Task: estimate the PET-OMat-S+D3(BJ) (machine-learned potential) result for In8Te2Se3S3 (P3m1, #156).
Answer: G_VRH 14.98 GPa, modulus of elasticity (Hill average) 38.27 GPa, elastic modulus C11 62.11 GPa, elastic modulus C12 23.29 GPa, elastic modulus C13 14.67 GPa and elastic modulus C33 38.57 GPa

Task: estimate the GFN1-xTB (tight binding) result for anatase TiO2 (I41/amd).
Answer: G_VRH 41.19 GPa, modulus of elasticity (Hill average) 111.4 GPa and relative total energy (C2/m phase taken as zero) 76.73 meV/atom
In experiments on TiO2 (P42/mnm), the Young's modulus is 285.1 GPa (Hill average of measured elastic constants). In experiments on TiO2 (tetragonal), the shear modulus is 113 GPa (293 K, polycrystal average from single-crystal data).

Q: What does PET-OMat-S (machine-learned potential) give for L10 PdFe (P4/mmm, #123)?
A: The G_VRH is 74.47 GPa, the modulus of elasticity (Hill average) is 189.9 GPa, the elastic modulus C11 is 267.5 GPa, the elastic modulus C12 is 32.17 GPa, the elastic modulus C13 is 111.3 GPa and the elastic modulus C33 is 228.6 GPa.

Task: estimate the SevenNet-0 (machine-learned potential) result for rock-salt LaAs (Fm-3m, #225).
Answer: G_VRH 26.44 GPa, modulus of elasticity (Hill average) 69.57 GPa, elastic modulus C11 128.0 GPa, elastic modulus C12 30.24 GPa and elastic modulus C44 17.09 GPa

Task: estimate the SevenNet-l3i5 (machine-learned potential) result for HfZrO4 (P21/m).
Answer: G_VRH 39.44 GPa, modulus of elasticity (Hill average) 108.0 GPa, Poisson's ratio (Hill) 0.369, isotropic aggregate VP 4.869 km/s, polycrystalline shear wave velocity 2.218 km/s and θD^el 329.6 K

Q: What does SCC-DFTB (tight binding) give for BC8 Si?
A: The G_VRH is 55.54 GPa, the modulus of elasticity (Hill average) is 140.7 GPa, the relative energy (diamond lattice taken as zero) is 202.7 meV/atom, the Poisson's ratio (Hill) is 0.267, the empirically predicted hardness HV is 8.386 GPa and the isotropic aggregate VP is 8.327 km/s.
In experiments on Si (Fd-3m), the shear modulus is 64.1 GPa, the Poisson's ratio is 0.27 (single crystal, in (100) plane) and the longitudinal speed of sound is 9101 m/s, or 9.101 km/s. In experiments on Si (diamond, Fd-3m), the Knoop hardness is 1150 kgf/mm² (300 K). In experiments on Si (phase not stated), the Young's modulus is 165 GPa (melt-infiltrated phase in SiC/SiC composite matrix, nanoindentation).

Q: What does SevenNet-l3i5 (machine-learned potential) give for ScCuOTe (Pmm2, #25)?
A: The G_VRH is 21.61 GPa, the modulus of elasticity (Hill average) is 56.72 GPa, the Poisson's ratio (Hill) is 0.312, the isotropic aggregate VP is 3.809 km/s, the polycrystalline shear wave velocity is 1.991 km/s and the θD^el is 247.7 K.

Task: estimate the GFN1-xTB (tight binding) result for AgCuCl2 (P3m1, #156).
Answer: G_VRH 7.57 GPa, modulus of elasticity (Hill average) 21.56 GPa, elastic modulus C11 53.50 GPa, elastic modulus C12 40.43 GPa and elastic modulus C13 43.34 GPa

Task: estimate the r2SCAN meta-GGA result for spinel Cd2SnO4.
Answer: G_VRH 41.05 GPa, modulus of elasticity (Hill average) 112.7 GPa, relative total energy (Pbam phase taken as zero) 131.7 meV/atom, Poisson's ratio (Hill) 0.373 and isotropic aggregate VP 5.417 km/s

Task: estimate the revPBE result for BaBe3O4 (P-62c, #190).
Answer: G_VRH 72.99 GPa, modulus of elasticity (Hill average) 183.4 GPa, elastic modulus C11 253.5 GPa, elastic modulus C12 83.53 GPa and elastic modulus C13 53.17 GPa

Q: What does r2SCAN meta-GGA give for Sr2Ca2Sb2O (Imm2, #44)?
A: The G_VRH is 29.83 GPa and the modulus of elasticity (Hill average) is 72.89 GPa.

Q: What does GFN1-xTB (tight binding) give for Ga2InP2As (Imm2, #44)?
A: The G_VRH is 32.79 GPa and the modulus of elasticity (Hill average) is 84.74 GPa.

Task: estimate the MACE-MPA-0 (machine-learned potential) result for Hf3Zr2CN4 (R3m, #160).
Answer: G_VRH 150.5 GPa, modulus of elasticity (Hill average) 379.1 GPa, elastic modulus C11 459.0 GPa, elastic modulus C12 159.4 GPa, elastic modulus C13 174.7 GPa and elastic modulus C33 430.8 GPa

Q: What does PET-OMat-S (machine-learned potential) give for ordered Ge0.7Si0.3 (R3m, #160)?
A: The G_VRH is 48.73 GPa and the modulus of elasticity (Hill average) is 117.0 GPa.

Task: estimate the MACE-MPA-0 (machine-learned potential) result for L12 PdCu3 (Pm-3m, #221).
Answer: G_VRH 56.00 GPa, modulus of elasticity (Hill average) 148.5 GPa, elastic modulus C11 181.6 GPa, elastic modulus C12 122.1 GPa, elastic modulus C44 85.43 GPa and Poisson's ratio (Hill) 0.326

Q: What does EAM (force field) give for W3Ag (P2/m, #10)?
A: The G_VRH is 108.2 GPa, the modulus of elasticity (Hill average) is 283.4 GPa, the Poisson's ratio (Hill) is 0.310, the isotropic aggregate VP is 4.899 km/s, the polycrystalline shear wave velocity is 2.571 km/s and the θD^el is 334.7 K.